| Crystal | Space group | Case | experiment | Functional | Remark | Mean atomic volume [A^3/atom] |
|---|---|---|---|---|---|---|
| TiAlO3 | R-3, No. 148 | +1.5% biaxial strain in the (0001) plane | - | PBEsol | - | 9.7 |
| FeIr3 | Pm-3m, No. 221 | - | - | MS2 | doubtful: the cell isn't fully relaxed | 13.1 |
| Sr3CuTiO6 | C2/c, No. 15 | - | - | PET-OMat-S (machine-learned potential) | - | 14.1 |
| CoNi2Al8 | P-1 | - | - | PBEsol | doubtful: it relaxed to a cell whose proportions differ from the given one's by over 8% | 14.8 |
| B2 CoFe | Pm-3m | +4.5% biaxial strain in the (110) plane | unstrained CoFe (Pm-3m): volume 11.66 Å³/atom (diffraction) | PBEsol | - | 11.6 |
| SrCu2O2 | I41/amd, No. 141 | - | - | PBEsol+U | - | 14.3 |
| ordered Sn0.5Ge1.5Pb3 | I-4m2, No. 119 | +3% biaxial strain in the (001) plane | - | PBEsol | - | 35.4 |
| Ba3ScFe2O9 | P-3m1 | - | - | r²SCAN | - | 12.7 |